Computed values

LiTaIrAl [F-43m] by GGA-PBEsol → volume 14.2 Å³/atom
CdSn2I6 [C2/m], -1% uniaxial strain along [100] by rVV10 → volume 39.8 Å³/atom
B2 MnRh by MS2 → volume 13.7 Å³/atom; vs observed: volume 14.10 Å³/atom (diffraction)
BeCu2Cl4 [I-42m] by r²SCAN → volume 20.1 Å³/atom
Ga3BP4 [No. 160] by MACE-MPA-0 (machine-learned potential) → volume 18.5 Å³/atom
lithium hexafluorotitanate [No. 225] by GGA-PBEsol → volume 12.2 Å³/atom; vs observed: Li2TiF6 (P42/mnm): volume 10.64 Å³/atom (diffraction)
sodium triniobate [No. 15] by HSE → volume 12.2 Å³/atom; vs observed: NaNb3O8 (Pmmn): volume 14.05 Å³/atom (diffraction)
Ni2PtFe [No. 22] by r²SCAN → volume 12.2 Å³/atom
CdZnHgSe3 [No. 9], [010] axis strained uniaxially by +2% by PET-OMat-S (machine-learned potential) → volume 28.1 Å³/atom
Hf2GeN [No. 194] by GGA-PBEsol → volume 14.9 Å³/atom
Ge6SiC [No. 156], +0.75% (0001) biaxial strain by HSE → volume 20.0 Å³/atom
RbNaS [P-6m2] by r2SCANh → volume 29.6 Å³/atom; vs observed: RbNaS (P4/nmm): volume 27.78 Å³/atom (diffraction)
Pt2Cu3Al3 [P-62m] by SevenNet-l3i5 (machine-learned potential) → volume 14.4 Å³/atom
Al3PdY3Si2 [No. 189] by MS-PBEl → volume 19.5 Å³/atom
TiNbSSe3 [No. 156] by HSE06+D3(BJ) → volume 19.9 Å³/atom
LiNiO2 [P21/c] by PET-OMat-S (machine-learned potential) → volume 8.6 Å³/atom
MoTe2 [P-6m2], +2% biaxial strain in the (0001) plane by rev-vdW-DF2 → volume 29.3 Å³/atom; vs observed: unstrained MoTe2 (P63/mmc): volume 24.96 Å³/atom (diffraction)
HgTe [F-43m], +0.5% biaxial strain in the (110) plane by GGA-PBEsol → volume 34.7 Å³/atom; vs observed: unstrained HgTe (F-43m): volume 34.01 Å³/atom (diffraction)
Nb5VN6 [No. 155] by SevenNet-l3i5 (machine-learned potential) → volume 10.9 Å³/atom
Hf4CoSi [I422] by GGA-PBEsol → volume 17.7 Å³/atom
CaScCu2Si2 [P-3m1] by GGA-PBEsol → volume 17.1 Å³/atom
niobium dioxide [No. 205] by r²SCAN → volume 10.8 Å³/atom; vs observed: NbO2 (I41/a): volume 11.69 Å³/atom (diffraction)
TaV2Ru3Co3Pt3 [P-1] by r²SCAN → volume 13.2 Å³/atom
alpha-chromium by LDA → volume 10.9 Å³/atom; vs observed: volume 11.99 Å³/atom (diffraction)